{"compound": "GaCuTeS", "space_group": "Cc", "system": "(20-1) slab", "method": "r2SCAN meta-GGA", "surface energy [J/m2]": 0.4}
{"compound": "W9Sc7C16", "space_group": "R-3m", "method": "r2SCAN meta-GGA", "volume [Å³/atom]": 11}
{"compound": "GaIn2N3", "space_group": "Pna21", "method": "r2SCAN meta-GGA", "bulk modulus [GPa]": 156}
{"compound": "Ir3Au5Te6", "space_group": "Cmcm", "method": "r2SCAN meta-GGA", "bulk modulus [GPa]": 96}
{"compound": "Bi2Mg2Ba", "space_group": "P-3m1", "system": "(11-20) slab", "method": "r2SCAN+rVV10", "surface energy [J/m2]": 0.6}
{"compound": "BiNaS2", "space_group": "R-3m", "method": "G0W0 with spin-orbit coupling", "computed band gap [eV]": 1.7, "measured": "BiNaS2 (alloy, Fm-3m): band gap 1.4 eV (nanostructure, optical absorption)"}
{"compound": "Rh2Sc5", "space_group": "C2/c", "system": "(100) slab", "method": "r2SCAN meta-GGA", "work function [eV]": 2.8}
{"compound": "Ni2Co", "space_group": "R-3m", "system": "(10-11) slab", "method": "r2SCAN meta-GGA", "work function [eV]": 4.8}
{"compound": "Sn6InCd6Ag14GdTe14Se14", "space_group": "C2", "method": "r2SCAN+rVV10", "remark": "the magnetic order is undecided", "net moment [μB/atom]": 0.1}
{"compound": "LiAgZnSiO4", "space_group": "Pc", "method": "r2SCAN meta-GGA", "volume [Å³/atom]": 12}
{"compound": "SnPbK2Cl6", "space_group": "P21/c", "method": "r2SCAN+rVV10", "energy of formation [eV/atom]": -1.7}
{"compound": "GaCsS2-mC16", "method": "evGW0", "computed band gap [eV]": 5.4}
{"compound": "YGeTe", "space_group": "P-3m1", "method": "vdW-DF3-opt2", "energy of formation [eV/atom]": -0.9}
{"compound": "In3N", "space_group": "Imm2", "method": "r2SCAN meta-GGA", "net moment [μB/atom]": 0.0}
{"compound": "GaZrRu2", "space_group": "P4/mmm", "method": "r2SCAN meta-GGA", "bulk modulus [GPa]": 206}
{"compound": "Ta17Se3S4", "space_group": "P4mm", "method": "r2SCAN+rVV10", "volume [Å³/atom]": 18}
{"compound": "SnBi2Tl2O6", "space_group": "P-3", "method": "r2SCAN+rVV10", "shear modulus [GPa]": 23, "Young's modulus [GPa]": 58}
{"compound": "MnRhP", "space_group": "P-62m", "system": "(0001) surface", "method": "r2SCAN meta-GGA", "surface energy [J/m2]": 1.7}
{"compound": "Ag2LiSbS4", "space_group": "I-4", "system": "(101) slab", "method": "r2SCAN+rVV10", "remark": "may be polar", "surface energy [J/m2]": 0.6}
{"compound": "ZnRu3", "space_group": "P21/m", "method": "r2SCAN meta-GGA", "net moment [μB/atom]": 0.0}
{"compound": "Ni3Co", "space_group": "I4/mmm", "method": "r2SCAN meta-GGA", "bulk modulus [GPa]": 220}
{"compound": "ZnH4As2O8", "space_group": "I-42d", "method": "GW (G₀W₀@r2SCAN)", "computed band gap [eV]": 7.2}
{"compound": "Lu6Nb3C8", "space_group": "P1", "method": "r2SCAN meta-GGA", "bulk modulus [GPa]": 135}
{"compound": "LiCs3Ge4O10", "space_group": "P-421m", "system": "(001) slab, same orientation, cut at a different position", "method": "r2SCAN meta-GGA", "remark": "may be polar", "surface energy [J/m2]": 0.5}